Calculated properties

## ZrAs (space group Fm-3m), neutral Zr vacancy, 32-atom cell, Zr-rich
PBE results
defect formation enthalpy ΔH_f: 1.56 eV

## ordered W₀.₅Mo₀.₅ (space group Imma, No. 74), neutral W vacancy defect, 36-atom cell, W-rich
PBE results
defect formation enthalpy ΔH_f: 3.00 eV

## AlTa(101̄0) (space group R3̄m, No. 166), 5.9 Å film
PBE results
DOS near E_F (about ±0.2 eV): 0.897 states/eV per atom

## trigonal Te(0001) (space group P3₂21, No. 154), 13.9 Å film
r²SCAN results
calculated bandgap: 0.00 eV
lab value: bulk Te (P3121): band gap = 0.33 eV

## SnPbS₂(0 1 0) (space group Amm2, No. 38), 4.1 Å film
r²SCAN results
ionization potential (IP): 5.27 eV

## MoSi4C5 (space group P3m1), Sb substituting for Si (site 4 of 4), 1 in 16
revTPSS results
DOS near E_F (about ±0.4 eV): 0.225 states/eV per atom

## AlCoO₃ (space group R3̄, No. 148)
PBEsol results
E_form: -2.08 eV per atom

## Ti₂CN (space group Pmmn, No. 59)
r²SCAN results
DOS near E_F (about ±0.4 eV): 0.287 states/eV per atom